First-principles data

formula; symmetry; system; method; volume per atom [Å^3/atom]; experiment
orthorhombic HfSi2O6; C222; -; DFT (PBE); 17.2; -
L10 NiFe; P4/mmm; at 3 GPa; DFT (PBEsol); 10.6; NiFe (P4/mmm) at ambient pressure: volume 11.49 Å³/atom (diffraction)
monoclinic Ni3Ag3Sn2; Pm; -; DFT (PBE); 16.1; -
FeMnNiPt; P4/mmm; -; MACE-MPA-0 (machine-learned potential); 13.2; -
hexagonal Li2CO3; P6_3/m; -; PET-OMat-S (machine-learned potential); 9.3; Li2CO3 (C2/c): volume 9.74 Å³/atom (diffraction)
Cu; -; (001) plane strained biaxially by -0.8%; MEAM (force field); 11.7; unstrained Cu (Fm-3m): volume 11.60 Å³/atom (diffraction)
fergusonite YNbO4; C2/c; -; SevenNet-0 (machine-learned potential); 12.8; volume 12.36 Å³/atom (diffraction)
trigonal Mo2N; P-3m1; -; DFT (PBEsol); 11.9; Mo2N (I41/amd): volume 11.76 Å³/atom (diffraction)
rhombohedral Al4Ga3P5As2; R3m; -; PW91; 22.0; -
Ag2CuSn; P3m1; at 8 GPa; DFT (PBEsol); 16.4; -
orthorhombic NiCo2Si6; Immm; -; DFT (PBEsol); 12.6; -
rhombohedral KSbO2; R-3m; -; rev-vdW-DF2; 16.6; -